Simulation summary

1. Lu2V2O7 (P1): HSE06 size of the largest magnetic moment inside any vanadium atomic sphere 1.34 μB; vs measured: Lu2V2O7 (Fd-3m): ordered moment = 0.97 μB (powder, for V, 5 K, SQUID saturation moment per V)
2. KCaCd2F8 (Pmmm): HSE06 size of the largest magnetic moment inside any fluorine atomic sphere 0.48 μB
3. Tl3VF6 (R-3m): HSE06 size of the largest magnetic moment inside any vanadium atomic sphere 1.55 μB
4. C10H6CuN4O4 (P21/c): HSE06 size of the largest magnetic moment inside any copper atomic sphere 0.73 μB
5. EuMnFeCmO6 (F-43m): HSE06 largest absolute value of the integrated magnetization in a Cm atomic sphere 6.74 μB, size of the largest magnetic moment inside any europium atomic sphere 6.74 μB, size of the largest magnetic moment inside any iron atomic sphere 3.90 μB, size of the largest magnetic moment inside any manganese atomic sphere 2.67 μB, size of the largest magnetic moment inside any oxygen atomic sphere 0.10 μB
6. cobalt dititanate (Cmcm): HSE06 size of the largest magnetic moment inside any cobalt atomic sphere 2.56 μB
7. Ba2YCr3O8 (P4/mmm): HSE06 size of the largest magnetic moment inside any chromium atomic sphere 2.35 μB
8. Cs2BiF6 (Fm-3m): HSE06 size of the largest magnetic moment inside any bismuth atomic sphere 0.14 μB, size of the largest magnetic moment inside any fluorine atomic sphere 0.13 μB
9. Tl4CaMn3F12 (Im-3m): HSE06 size of the largest magnetic moment inside any manganese atomic sphere 4.23 μB
10. Ag2FeTeO6 (P21/c): HSE06 size of the largest magnetic moment inside any iron atomic sphere 4.02 μB, size of the largest magnetic moment inside any silver atomic sphere 0.25 μB, size of the largest magnetic moment inside any oxygen atomic sphere 0.21 μB
11. CaNi2O4 (I41/amd): HSE06 size of the largest magnetic moment inside any nickel atomic sphere 0.92 μB
12. Ag2PdAuCl8 (P-1): HSE06 size of the largest magnetic moment inside any silver atomic sphere 0.17 μB
13. Li2CoRh2O6 (C2/m): HSE06 size of the largest magnetic moment inside any rhodium atomic sphere 0.31 μB, size of the largest magnetic moment inside any oxygen atomic sphere 0.11 μB
14. Ag5HgCl12 (P-1): HSE06 size of the largest magnetic moment inside any silver atomic sphere 0.42 μB, size of the largest magnetic moment inside any chlorine atomic sphere 0.25 μB
15. PaCBr (C2/m): HSE06 size of the largest magnetic moment inside any protactinium atomic sphere 0.43 μB
16. KFeCr2O7(O2) (P21/m): HSE06 size of the largest magnetic moment inside any iron atomic sphere 3.96 μB, size of the largest magnetic moment inside any oxygen atomic sphere 0.16 μB